Calculated properties

At the r2SCAN+rVV10 level, Pb2BiTaO6 (space group Pmm2) shows a mean electron mass of 0.55 electron masses.

At the rSCAN level, CoRh (space group No. 187) ((10-10) biaxial strain, ε = +2.4%) shows a net moment of 1.4 μB per atom.

According to GGA-PBE, ScLiS2 (space group No. 166) ((0001) biaxial strain, ε = -3%) (remark: without LO-TO splitting) has a top optical phonon of 387 cm⁻¹.

According to CHGNet 0.3.0 (machine-learned potential), Sn4Cu (space group No. 68) ((001) biaxial strain, ε = +1%) has a volume of 25 Å³ per atom.

According to SevenNet-0 (machine-learned potential), FeBi2ScO6 (space group No. 146) ((0001) biaxial strain, ε = +2%) has a volume of 14 Å³ per atom.

According to vdW-DF-cx, VWS2Se2 (space group No. 156) (+2% biaxial strain in (0001), no Poisson relaxation) has a net moment of 0.1 μB per atom.

At the DFT-LDA level, ordered In0.6Ga0.4P0.6As0.4 (space group No. 44) ((010) biaxial strain, ε = +0.75%) (remark: doubtful: the gap is so narrow that the bands may be inverted) shows a mean electron mass of 0.03 electron masses.

At the GGA-PBEsol level, a sheet of WMoS4 (+0.8% uniaxial strain along a shortest lattice vector) shows a transverse strain in the plane of -0.177 %.

According to GGA-PBE, tetragonal ZrOS (space group P4/nmm) (-1% uniaxial strain along [110]) has an energy relative to the unstrained cell of 1.087 meV/atom and a uniaxial stress, positive in tension of -2.525 GPa.

According to GGA-PBE, GaAlP2 (space group P3m1) (+0.8% uniaxial strain along [0001]) has a volume of 21 Å³ per atom.

According to GLLB-SC, ordered BeZnS1.5Se0.5 (space group No. 156) has a hole mass (harmonic mean over directions) of 0.444 m_e.

According to WC, AlY3N4 (space group No. 65) (ordered Immm structure with 42% unlike-atom pairs) (remark: doubtful: it includes the strain energy of another functional's geometry) has an energy of formation of -1.8 eV per atom.

According to revTPSS, Fe2PBr (space group No. 166) (pressure: 3 GPa) has a volume of 14 Å³ per atom.

According to GGA-PBEsol, ordered NbTi3Si3.5Ge0.5 (space group No. 47) (pressure: 4 GPa) has a volume of 14 Å³ per atom.

According to GGA-PBEsol, ordered LiTa0.5Nb0.5O3 (space group No. 146) has a hole mass (harmonic mean over directions) of 2.041 m_e.

At the HSE06@PBE level, ordered Sr0.5Ca0.5SnO3 (space group No. 225) (pressure: 7.5 GPa) shows a calculated smallest direct gap of 3.903 eV.

According to r²SCAN, CdZn2S3 (space group P3m1) (-2.4% uniaxial strain along [1-100]) has a hole mass (harmonic mean over directions) of 0.577 m_e, an energy relative to the unstrained cell of 2.963 meV/atom and a uniaxial stress, positive in tension of -1.785 GPa.

At the GGA-PBE level, CuPt-ordered Ga2PAs (space group R3m) (-1.5% biaxial strain in the (11-20) plane) shows a volume of 22 Å³ per atom.

At the HSE03 level, SnTiSr2O6 (space group No. 87) (remark: doubtful: the step to a band edge, which was taken from another method's bands, may not hold here) shows a calculated band gap of 4.2 eV.

At the r²SCAN level, NbP (space group No. 225) (remark: doubtful: it includes the strain energy of another functional's geometry) shows an energy relative to the I41md structure of 407.1 meV/atom.

According to GGA-PBE, PtNiSi2 (space group No. 4) (pressure: 12 GPa) has a density of states at the Fermi level of 0.180 states/eV per atom.

At the PET-OMat-S (machine-learned potential) level, ordered Sn0.5Ge0.5 (space group No. 186) shows a volume of 30 Å³ per atom.

According to MACE-MPA-0 (machine-learned potential), Ba3Sc2O6 (space group I4/mmm) has a shear modulus (Hill average) of 42.83 GPa, a Young's modulus (Hill average) of 111.6 GPa, an elastic constant C11 of 138.0 GPa, an elastic constant C12 of 89.55 GPa, an elastic constant C13 of 58.81 GPa and an elastic constant C33 of 158.2 GPa.

At the PET-OMat-S (machine-learned potential) level, AlBNP (space group No. 156) shows a lowest optical phonon at the zone centre (negative if imaginary) of 170.9 cm⁻¹.

At the GGA-PBEsol level, PdPt3Si4 (space group No. 6) ((100) biaxial strain, ε = +2.4%) shows a lattice constant a of 5.457 Å, a lattice constant b of 3.653 Å, a lattice constant c of 6.099 Å, a density of 10.98 g/cm³, a mean distance to the nearest neighbour of 2.424 Å and a shortest distance from Pd to its first shell of neighbours of 2.421 Å.

At the HSE06@PBE level, ordered Ga1.5Al0.5O3 (space group No. 8) (-1% [001] uniaxial strain) shows a calculated smallest direct gap of 4.528 eV. In experiments on Ga1.5Al0.5O3 (alloy, monoclinic beta, C2/m), the band gap is 5.15 eV (film, XPS energy loss onset).

At the r²SCAN level, ordered Mg0.75Zn0.25S (space group No. 12) (+2.4% biaxial strain in (010), no Poisson relaxation) shows a mean electron mass of 0.36 electron masses.

According to DFT-LDA, CoNiB2 (space group No. 31) has a density of states within about 0.2 eV of the Fermi level of 0.455 states/eV per atom.

At the DFT-LDA level, Sc2YN3 (space group No. 63) (-1.5% [010] uniaxial strain) shows a hole mass (harmonic mean over directions) of 0.336 m_e.

According to r²SCAN, Sr2ZrNbO6 (space group P4/mmm) has a density of states within about 0.2 eV of the Fermi level of 0.220 states/eV per atom.

According to HSE06@PBE, Ga3AsP2O12 (space group C2) (+0.8% biaxial strain in the (100) plane) has a calculated band gap of 5.9 eV.

At the GGA-PBE level, Mo5HfCN5 (space group No. 156) ((0001) biaxial strain, ε = -1.5%) shows a strain normal to the (0001) plane of 0.791 %.